Computed values

Q: What does PBEsol give for a two-dimensional (2D) nanosheet of alpha-GeSe (3L)?
A: The ionization potential is 4.57 eV.
As measured, GeSe (orthorhombic (GeS-type, Pnma)) has an ionisation energy of 5.47 eV (photoemission).